Crystal	Space group	Method	Remark	Result	experiment
1T-hafnium disulfide	P-3m1	PBE+D3(BJ)	-	cell length a 3.605 angstrom; length of lattice vector c 5.746 angstrom; ρ 6.229 g/cm3; mean nearest-neighbour distance 2.541 angstrom; shortest Hf nearest-neighbor distance 2.541 angstrom	a = 3.632 Å (CdI2 type), density 6.03 g/cm³ (hexagonal, theoretical density)
rock-salt barium selenide	-	DFT (r2SCAN)	-	calculated minimum direct band gap 2.592 eV	smallest direct gap 3.66 eV (NaCl type, single crystal, 2 K, direct gap at X point)
Cs2TlBiI6	Fm-3m	DFT (LDA)	doubtful: it includes the strain energy of another functional's geometry	heat of formation -1.18 eV atom⁻¹	-
lithium tantalate (LiTaO3)	Cmcm	DFT-PBE	-	mean atomic volume 14.6 A^3/atom	LiTaO3 (R3c): volume 10.57 Å³/atom (293 K, diffraction)